Experiment gives WSeS (P3m1) an optical gap of 1.84 eV (film, 1 layer, photoluminescence band centre). We ran GFN1-xTB (tight binding) on hexagonal tungsten sulfoselenide (P-6m2) (ε<sub>biax</sub> = +2.4% in the (0001) plane) and found that its computed band gap is 0.94 eV.